Calculated properties

Q: What does revPBE give for VFe6Co5 in #65 (+6.75% [100]/[010] shear strain) (remark: doubtful)?
A: The magnetic moment is 1.91 Bohr magnetons per atom.

Task: estimate the PET-OMat-S (machine-learned potential) result for In2AlAs3 in #156.
Answer: incompressibility 53 GPa

In experiments on PdTe2 (P-3m1), the volume is 23.90 Å³/atom (113 K, diffraction).
Q: What does PET-OMat-S (machine-learned potential) give for PdTe2 in #205?
A: The mean atomic volume is 24.9 Å³/atom.

Task: estimate the rSCAN result for Zr7NiSi8 in #6.
Answer: average DOS within approximately ±0.4 eV of the Fermi level 0.421 states/eV per atom

Task: estimate the PW91 result for Ni2Cu5 in C2/m (-3% biaxial strain in the (001) plane, other dimensions held).
Answer: average DOS within approximately ±0.2 eV of the Fermi level 0.552 states/eV per atom, energy difference ΔE with respect to the unstrained lattice 25.26 meV per atom and mean in-plane stress σ∥ (positive = tensile) -13.26 GPa

Measurements on GaN (P63mc) find a volume of 11.52 Å³/atom (diffraction).
Task: estimate the PBE+D3 result for GaN.
Answer: mean atomic volume 11.7 Å³/atom

Q: What does rev-vdW-DF2 give for GeSb2SeTe3 in #160 ((0001) biaxial strain, ε = -1.6%)?
A: The strain along the (0001) plane normal is 1.857 %.

Q: What does MACE-MPA-0 (machine-learned potential) give for WZrS4 in P2221?
A: The energy relative to the ordered I-4 structure is -6.335 meV per atom.

Task: estimate the PBEsol result for MoTiC2 in P3m1 (on the lattice of MoSiC2).
Answer: average DOS within approximately ±0.2 eV of the Fermi level 0.514 states/eV per atom

Task: estimate the revPBE+D3(BJ) result for SiO2 in #74 ((100) biaxial strain, ε = -0.8%) (remark: doubtful).
Answer: hole effective mass (harmonic mean over directions) 1.937 m_e

Task: estimate the PET-OMat-S (machine-learned potential) result for Fe3Cu3Se4 in #8.
Answer: incompressibility 54 GPa

Task: estimate the PET-OMAD-S (machine-learned potential) result for ordered Hg0.5Cd0.5S in #186.
Answer: mean atomic volume 25.0 Å³/atom

Q: What does MACE-MPA-0+D3(BJ) (machine-learned potential) give for AgH4AsO4 in P2/m?
A: The Hill shear modulus is 14.93 GPa, the Hill-averaged Young's modulus is 40.19 GPa and the Poisson's ratio (Voigt–Reuss–Hill average) is 0.345.

Q: What does HSE06@PBE give for Al2AsP in P21/m?
A: The calculated electronic band gap is 0.93 eV.

Experimentally, unstrained C (diamond, Fd-3m) has a highest zone-centre phonon of 1332 cm⁻¹ (single crystal, T2g, Raman).
Q: What does PBE give for C in Fd-3m (+3% uniaxial strain along [001]) (remark: without LO-TO splitting)?
A: The maximum zone-center phonon frequency (no LO-TO splitting) is 1266 cm-1.

Task: estimate the PET-OMAD-S (machine-learned potential) result for AgCuCl2 in #160 (P = 6 GPa).
Answer: mean atomic volume 18.5 Å³/atom